Simulation summary

| Formula | Symmetry | Case | Theory | Remark | Result | experiment |
|---|---|---|---|---|---|---|
| K2CrF6 | P-3m1 | - | r2SCAN+rVV10 | the magnetic order is undecided | magnetic moment 0.22 μB/atom | - |
| EuHI | P4/nmm, #129 | - | r2SCAN+U, with Eu²⁺ and U = 5 eV | - | band gap with the 4f electrons by r2SCAN+U 2.60 eV | - |
| Mn4AsBr5 | C2/m | - | r2SCAN+U+rVV10 | - | density 4.71 g/cm³; energy above competing phases -34 meV/atom | - |
| FeCa7Te8 | P3m1, #156 | - | DFT (r2SCAN) | - | largest atomic moment 3.26 μB; magnetisation 0.00 T; lead of parallel spins over the best other order -34 meV per magnetic atom | - |
| Mg2SeBr2 | P-3m1, #164 | - | r2SCAN+rVV10 | - | volume 24.1 Å³/atom | - |
| Pd2Mg15Ba2 | R-3m, #166 | - | DFT (r2SCAN) | - | formation energy -0.10 eV/atom | - |
| VFeLi2O4 | Pm, #6 | - | DFT (r2SCAN) | - | formation energy -2.16 eV/atom | - |
| ArSi3O6 | R-3m, #166 | - | DFT (r2SCAN) | - | density 2.39 g/cm³; energy above competing phases 34 meV/atom; cohesive energy 5.79 eV/atom | - |
| L12 Al3Li | - | - | DFT (r2SCAN) | - | magnetic moment 0.00 μB/atom | - |
| GeSi2O6 | I-42d, #122 | - | DFT (PBE) | - | magnetic moment 0.00 μB/atom | - |
| RhGe | P6_3/mmc, #194 | - | DFT (r2SCAN) | - | shear modulus 57 GPa; Young's modulus 154 GPa | - |
| gamma-VH2 | Fm-3m | - | DFT (PBE) | - | shear modulus 93 GPa; Young's modulus 236 GPa | - |
| Cd3Li8K8S11 | I-4m2, #119 | compare: mixture | DFT (LDA) | - | volume in LDA 20.62 Å³ per atom; formation energy in LDA -1.188 eV per atom | - |
| Eu2Li2H5F | P4/mmm, #123 | - | DFT (r2SCAN) | - | shear modulus 51.7 GPa; Young's modulus 118 GPa | - |
| AuKTe | P6_3/mmc, #194 | - | HSE06+D3 | - | volume 28.6 Å³/atom | volume 30.36 Å³/atom (diffraction) |
| ZnMg2F6 | P4_2/mnm, #136 | - | DFT (r2SCAN) | - | density 3.80 g/cm³; energy above competing phases 1 meV/atom; cohesive energy 4.55 eV/atom | - |